Formula	Space group	System	Theory	Remark	Average volume per atom [Å^3/atom]	expt.
YVS4	I41/a	-	r²SCAN	-	21.8	-
ZnPb₃SSe₃	Cm	-	MACE-MPA-0 (machine-learned potential)	-	29.1	-
rock-salt vanadium nitride	-	P = 12 GPa	r²SCAN	-	8.4	VN (Fm-3m) at ambient pressure: volume 8.77 Å³/atom (diffraction)
In₂AgLiSe₄	I4̄	-	r2SCAN+D3(BJ)	-	26.7	-
AlAgMgSe₃	Cm	under uniaxial strain of -2% in the [010] direction	HSE06	-	25.1	-
Ba4SnGeBi4	Cm	-1.2% biaxial strain in the (010) plane	optPBE-vdW	-	38.7	-
MgCaRb₂Sb₂	P4̄m2	under uniaxial strain of +1% in the [001] direction	HSE06	-	37.7	-
GaCaF₅	C2/m	-	SevenNet-0 (machine-learned potential)	-	14.9	-
ZrCu₂Se₂Te	Imm2	-	GGA-PBEsol	-	23.5	-
In₄Au₃Ni₅	P3m1	-	PET-OMat-S (machine-learned potential)	-	16.1	-
TiCaP₂O₈	C2/m	-	MACE-MPA-0 (machine-learned potential)	-	12.8	-
AlCu₂Ti	P6₃/mmc	-	GGA-PBEsol	-	13.7	AlCu2Ti (Fm-3m): volume 13.66 Å³/atom (diffraction)
Cd8SeS3Te4	Pm	at 1 GPa	HSE06	-	30.0	-
MoW₅Nb	Fmm2	(010)-plane biaxial strain: -2%	PET-OMat-S (machine-learned potential)	-	16.0	-
Sn₂CoMn	P6/mmm	parallel spin alignment	r²SCAN	doubtful: the cell may not be fully relaxed	18.3	-
Ni₆Ta₇	R3̄m	-	PET-OMat-S (machine-learned potential)	-	14.5	-
SrLa2Te2F4	I4/mmm	-	GGA-PBEsol	-	20.5	-
Cu₃Au₂Ca₂	C2/m	-	r²SCAN	-	18.9	-
Mn2Pd3Ni	C2/m	-0.8% uniaxial strain along [010]	GGA-PBEsol	-	13.6	-
Bi2STeH2	P-3m1	-	GGA-PBEsol	-	18.6	-
TaWV2GeSi	Pm	-	r²SCAN	-	14.4	-
Au₂AgCuBa₄O₈	I4/mmm	P = 5 GPa	PET-OMat-S (machine-learned potential)	-	17.3	-
Al₃Zn₃Zr₂	Pmmm	(100)-plane biaxial strain: +0.75%	PET-MAD-S 1.6 (machine-learned potential)	-	16.7	-
Zn₂Mg₅Se₃Te₄	R3m	-	r²SCAN	-	29.0	-
CsSr2BiO5	Immm	-	GGA-PBEsol	-	17.5	-
Zn₃HgBeSe₅	C222	40% unlike-species pairs, C2 ordering	PET-OMat-S (machine-learned potential)	-	23.5	-
Pb3O4	Pbam	-	optB88-vdW	-	17.6	Pb3O4 (P42/mbc): volume 18.20 Å³/atom (293 K, diffraction)
Ga₃Co₁₂Ir	P4/mmm	-	SevenNet-0 (machine-learned potential)	-	11.5	-
SnTi₂	P6₃/mmc	-	r2SCAN+rVV10	-	18.0	volume 17.81 Å³/atom (diffraction)
Cd4HgS4Te	Imm2	-	WC	-	26.8	-
TaGe	P2₁3	-	MACE-MPA-0 (machine-learned potential)	-	16.6	-
rock-salt tantalum nitride	-	-	SOGGA11	-	10.6	TaN (P6/mmm): volume 11.28 Å³/atom (diffraction)